Calculated properties

Calculations on Ba3In2Bi4 (space group C2/m) (+1.5% uniaxial strain along [001], other dimensions held) with PBEsol yield a DOS near E_F (about ±0.2 eV) of 0.252 states/eV per atom, a strain energy of 0.819 meV atom⁻¹ and a uniaxial stress σ (positive in tension) of 0.612 GPa.
With SevenNet-l3i5 (machine-learned potential), we obtain for Mn2O3 (space group R-3) (-3% biaxial strain in the (0001) plane, other dimensions held) (remark: doubtful) a lowest q = 0 optical phonon frequency ν_opt (minus sign if imaginary) of 27.17 1/cm.
With PBEsol, we obtain for Mg2Ir4InGe3 (space group P-4m2) an atomic volume of 17 A^3/atom.
Calculations on Nb3Cu5 (space group P4/mmm) with SevenNet-l3i5 (machine-learned potential) (remark: doubtful: it relaxed to a cell whose proportions differ from the given one's by over 8%) yield a Hill-averaged shear modulus G_H of 45.01 GPa, an isotropic Young's modulus in the Voigt–Reuss–Hill (VRH) scheme of 123.5 GPa, a c11 of 221.7 GPa, a c12 of 114.7 GPa, a c13 of 137.4 GPa and a c33 of 225.0 GPa.
Calculations on Pd4PtSe (space group C2/m, no. 12) with r2SCAN yield an atomic volume of 15 A^3/atom.
Calculations on ZnNiO2 (space group R3m, no. 160) (collinear uudd ordering) with PBEsol yield a net magnetic moment μ of 0.0 Bohr magnetons per atom.
With OFR2, we obtain for CoPt2Ni5 (space group I4/mmm) (-1.5% uniaxial strain along [001]) a net magnetic moment μ of 0.7 Bohr magnetons per atom.
With DD-r²SCANH, we obtain for C14H4S12 (space group P-1, no. 2) (under 2 GPa pressure) a theoretical lowest direct band-gap energy E_dir of 2.344 eV.
Calculations on Zr2Au4Ag3 (space group C2/m) with HSE06 yield a formation energy from the elements of -0.3 eV per atom.
With r2SCAN, we obtain for Pd4AuIn (space group C2/m) a DOS near E_F (about ±0.2 eV) of 0.419 states/eV per atom.
Calculations on DyHO2 (space group P21/m) with N12 yield a DOS near E_F (about ±0.2 eV) of 1.622 states/eV per atom, a spin polarization near the Fermi level of -100 % and a maximum spin magnetic moment on a single atom of 4.774 μ_B. Experimentally, it has an ordered moment of 9.4 μB (monoclinic, for Dy, 4.2 K).
Calculations on BaAu2F12 (space group P-4m2) with SG4 (remark: doubtful: it includes the strain energy of another functional's geometry) yield a formation energy from the elements of -1.5 eV per atom.
Calculations on ClF (space group P2_1/c, no. 14) with r²SCAN+D3(BJ) (remark: doubtful) yield a unit-cell edge length a of 6.157 Å.
With PBEsol, we obtain for Zr2Mo2CrC5 (space group R3m, no. 160) (-2% axial strain in the [0001] direction) a net magnetic moment μ of 0.2 Bohr magnetons per atom.
Calculations on chalcopyrite AgAlSe2 (+1% axial strain in the [001] direction) with LDA yield a theoretical band gap E_g of 1.0 eV. When unstrained AgAlSe2 (I-42d) is measured, the band gap is 2.7 eV (powder, diffuse reflectance).
Calculations on TaRe3S5Te3 (space group P3m1) with HSE06+D3(BJ) yield a DOS near E_F (about ±0.4 eV) of 0.539 states/eV per atom.
Calculations on PbCdF4 (space group C2/m, no. 12) (lattice parameters set to PbCuF4 values) with DD-r²SCANH yield a theoretical band gap E_g of 5.7 eV.
With MACE-MPA-0 (machine-learned potential), we obtain for Au2In (space group C2/m, no. 12) a lowest q = 0 optical phonon frequency ν_opt (minus sign if imaginary) of 35.76 1/cm.
Calculations on Hf2MnPt9 (space group P4/mmm) with HISS yield a net magnetic moment μ of 0.5 Bohr magnetons per atom.
With LDA, we obtain for RuIrCo (space group P3m1, no. 156) an atomic volume of 12 A^3/atom.
Calculations on VCo5Cu2 (space group I4/mmm, no. 139) with rMS-RPBEl (remark: doubtful) yield a DOS near E_F (about ±0.2 eV) of 0.751 states/eV per atom, a spin polarization near the Fermi level of -43.36 % and a maximum spin magnetic moment on a single atom of 1.534 μ_B.
Calculations on Fe3Co2PdNi6 (space group Pm, no. 6) with EAM (force field) (remark: without LO-TO splitting) yield a highest phonon wavenumber at q = 0 (without LO–TO splitting) of 299 1/cm.
With r2SCAN, we obtain for NaAlS2 (space group P-3m1, no. 164) a lowest q = 0 optical phonon frequency ν_opt (minus sign if imaginary) of 138.6 1/cm.
With TPSS, we obtain for 15R-ZnS (space group R3m, no. 160) (under biaxial strain of +3% in the (0001) plane) a harmonic average of the effective mass of holes over crystal directions of 0.414 m0. In experiments on unstrained ZnS (phase not stated), the hole mass is 0.58 m_e (300 K, zincblende and wurtzite not distinguished).